Computed values

## rutile-type zirconium oxide, N substitutional on O, substituted fraction x = 1/16
DFT (r2SCAN) results
a: 4.886 Å
cell length c: 3.264 Å
mean dopant-site bond length (CN = 3): 2.170 Å
volume change per atom: 0.933 %

## GaAl2N3 (P3m1), C substituting for N (site 5 of 6), 1 in 24
DFT (PBE) results
a: 3.157 Å
cell length c: 15.39 Å
mean dopant-site bond length (CN = 4): 1.966 Å
volume change per atom: 0.534 %

## GaScO3 (No. 161)
DFT (PBEsol) results
a: 5.166 Å
cell length c: 13.72 Å

## WSiC2 (P3m1), Mo substituting for W (site 2 of 2), 1 in 8
DFT (r2SCAN) results
remark: doubtful: the cells may differ in a second way, such as a distortion that only some of them made, so their differences needn't come from the stated change
a: 3.094 Å
cell length c: 11.10 Å
mean dopant-site bond length (CN = 4): 2.035 Å
volume change per atom: -0.111 %

## CdZnSeTe (Cm)
DFT (r2SCAN) results
a: 22.58 Å
unit-cell edge length b: 4.319 Å
cell length c: 7.493 Å

## ordered ZrGe0.5Si0.5O4 (No. 82), La substitutional on Zr (site 2 of 2), substituted fraction x = 1/4
DFT-LDA results
a: 4.837 Å
cell length c: 10.68 Å
mean dopant-site bond length (CN = 8): 2.396 Å
volume change per atom: 5.558 %

## ordered LiTa0.5Nb0.5O3 (No. 146), W substitutional on Ta, substituted fraction x = 1/4
DFT (PBEsol) results
a: 5.142 Å
cell length c: 13.76 Å
mean dopant-site bond length (CN = 6): 1.942 Å
volume change per atom: -0.107 %

## Zr8CN7 (No. 2), S substitutional on N (site 2 of 4), substituted fraction x = 1/14
DFT (PBE) results
a: 3.291 Å
unit-cell edge length b: 5.701 Å
cell length c: 10.92 Å
mean dopant-site bond length (CN = 6): 2.498 Å
volume change per atom: 2.930 %

## TaSb2 (tantalum diantimonide) (No. 12)
DFT (PBEsol) results
a: 10.24 Å
unit-cell edge length b: 3.634 Å
cell length c: 8.284 Å
crystal density: 10.61 g/cm³
avg. NN distance rNN: 2.840 Å
β (conventional cell): 120.4 degrees
expt.: a = 10.22, b = 3.64, c = 8.29 Å (powder, X-ray diffraction, on the paper's own axes)

## ordered Hf0.5Zr0.5N (No. 187)
DFT (PBEsol) results
a: 3.142 Å
cell length c: 5.414 Å

## NbAs (I41md), Si substituting for As, 1 in 18
DFT (r2SCAN) results
a: 3.454 Å
cell length c: 11.76 Å
mean dopant-site bond length (CN = 6): 2.609 Å
volume change per atom: -0.187 %

## rutile iridium(IV) oxide, F substitutional on O, substituted fraction x = 1/16
DFT (PBEsol) results
a: 4.490 Å
cell length c: 3.163 Å
mean dopant-site bond length (CN = 3): 2.070 Å
volume change per atom: 1.102 %